First-principles data

r²SCAN+rVV10 run on KMnBi [#129] finished: largest atomic moment = 4.34 μB, magnetisation = 0.00 T, lead of parallel spins over the best other order = -247 meV per magnetic atom; vs experiment: ordered moment 4.5 μB (powder, for Mn, 8.5 K, neutron diffraction)
r²SCAN run on CsIn3O5 [P2/m] finished: volume = 16.2 Å³ per atom
r²SCAN run on ordered Li3Ge0.5Si0.5 [#74] finished: volume = 15.0 Å³ per atom
r²SCAN run on Zn2GeO4 [#121] finished: static dielectric constant = 7.0; vs experiment: Zn2GeO4 (R-3): static permittivity 7.02 (polycrystal, infrared dispersion analysis)
r²SCAN+rVV10 run on SrPbI4 [#13] finished: magnetic moment = 0.00 μB per atom
G₀W₀@r²SCAN (with r²SCAN's spin-orbit coupling added) run on RbGa3 [#119] finished: computed least direct gap by G0W0 with spin-orbit coupling = 0.72 eV, computed excess of the least direct gap over the band gap by G0W0 with spin-orbit coupling = 0.18 eV
r²SCAN+rVV10, from the Fermi surface run on Sc2Mo3Si3 [#87] finished: mean plasma frequency = 2.24 eV
r²SCAN+D4 run on V2Te4O13 [#14] finished: formation energy = -1.61 eV per atom
r²SCAN+D4 run on AuIrTe4 [#164] finished: formation energy = -0.14 eV per atom
r²SCAN run on La2W3O12 [C2/c], window: 700 1400 finished: strongest Raman line between 700 and 1400 cm⁻¹ = 939 cm⁻¹, scattering efficiency of the strongest Raman line between 700 and 1400 cm⁻¹ = 194.6 10⁻⁹ per cm and steradian, scattering efficiency of all the Raman lines between 700 and 1400 cm⁻¹, longitudinal ones aside = 488.1 10⁻⁹ per cm and steradian, share of the strongest Raman line between 700 and 1400 cm⁻¹ in the spectrum's area = 18 %, highest vibration at Γ, without the longitudinal shift = 959 cm⁻¹; vs experiment: highest zone-centre phonon 950 cm⁻¹ (alpha, modulated scheelite-type, powder, 300 K, Raman scattering)
r²SCAN+rVV10 run on Rb3AgSn4 [Pmmn] finished: holes' distance to the next band at their edge = 0.00 eV, electrons' least distance to the next band, among the states near their edge = 0.00 eV, holes' least distance to the next band, among the states near their edge = 0.00 eV, mean mass of the heavier carrier = 0.46 mₑ, contrast between the electrons' and the holes' directions = 4.4
r²SCAN+rVV10 run on Sc2RhH2 [#139] finished: share of sunlight that a flat surface absorbs = 50 %, plasmonic quality −ε1/ε2 at 633 nm = 0.11, reflectance at 633 nm = 44 %, contrast of the reflectance between polarisations at 633 nm = 8 points